Computed values

crystal & space group & case & theory & remark & volume [Å³/atom] & lab value \\
\hline
Ti$_{2}$SeS & Pmc2$_{1}$ & - & MACE-MPA-0 (machine-learned potential) & - & 16.4 & - \\
W$_{4}$SeS$_{7}$ & Cm & (100) biaxial strain, ε = -0.8% & GFN1-xTB (tight binding) & - & 17.0 & - \\
hexagonal CdTe & - & -1.5% uniaxial strain parallel to [0001] & PBEsol & - & 33.7 & unstrained CdTe (F-43m): volume 34.01 Å³/atom (diffraction) \\
tin carbide SnC & P6$_{3}$mc & relaxed from P63mc polymorph 2 & PBE & - & 16.4 & - \\
BN & Fmm2 & +1% uniaxial strain parallel to [010] & vdW-DF-cx & - & 8.8 & unstrained BN (F-43m): volume 5.91 Å³/atom (diffraction) \\
zinc-blende AlP & F-43m & - & PBEsol & - & 20.4 & - \\
Heusler Ni2MnSn & Fm-3m & - & SevenNet-l3i5 (machine-learned potential) & - & 13.8 & volume 13.91 Å³/atom (diffraction) \\
AlPS$_{4}$ & I222 & (001) biaxial strain, ε = +0.8% & LDA & - & 22.7 & unstrained AlPS4 (P222): volume 23.99 Å³/atom (diffraction) \\
ScPtZn intermetallic & Cmcm & - & PET-OMat-S (machine-learned potential) & - & 17.5 & - \\
MnCoPt intermetallic & I4mm & (100) biaxial strain, ε = +1.5% & SevenNet-0 (machine-learned potential) & - & 13.2 & - \\
iron cobalt boride FeCoB$_{2}$ & P2$_{1}$/m & - & PBEsol & - & 7.7 & - \\
B2 WMo & Pm-3m & - & LDA & - & 15.3 & - \\
tin hafnium oxide SnHf$_{3}$O$_{8}$ & P3m1 & (10$\bar{1}$0) biaxial strain, ε = -3% & PBEsol & - & 29.0 & - \\
lead niobium tin oxide Pb$_{2}$NbSnO$_{6}$ & I4/m & - & MACE-MPA-0 (machine-learned potential) & - & 14.0 & - \\
HfZrSi$_{2}$O$_{8}$ & I$\bar{4}$m2 & -1.2% uniaxial strain parallel to [100] & PET-MAD-S 1.6 (machine-learned potential) & - & 10.8 & - \\
BaPb2Sn3O9 & P4/mmm & +3% biaxial strain in the (001) plane & PBE & - & 14.9 & - \\
Fe$_{2}$SeTe & Pmmn & -0.8% uniaxial strain parallel to [001] & PBEsol & - & 15.9 & - \\
MnFe$_{2}$Co intermetallic & R$\bar{3}$m & -1% uniaxial strain parallel to [11$\bar{2}$0] & MACE-MPA-0 (machine-learned potential) & - & 11.1 & - \\
Al$_{4}$P$_{2}$AsSb & R3m & - & MACE-MPA-0+D3(BJ) (machine-learned potential) & - & 22.5 & - \\
Sr2ScNbO6 & Amm2 & +1.5% biaxial strain in the (010) plane & MACE-MPA-0 (machine-learned potential) & - & 14.2 & - \\
Cd$_{2}$InSbO$_{2}$ & I4/mmm & - & WC & - & 18.5 & - \\
cesium sodium silver fluoride Cs$_{2}$NaAgF$_{6}$ & Fm$\bar{3}$m & - & PET-MAD-S 1.6 (machine-learned potential) & - & 17.4 & - \\
Zr$_{2}$FePt$_{3}$ intermetallic & R$\bar{3}$m & - & PBEsol & doubtful & 16.1 & - \\
TiNbCo$_{4}$ intermetallic & Pmma & - & PBEsol & - & 11.9 & - \\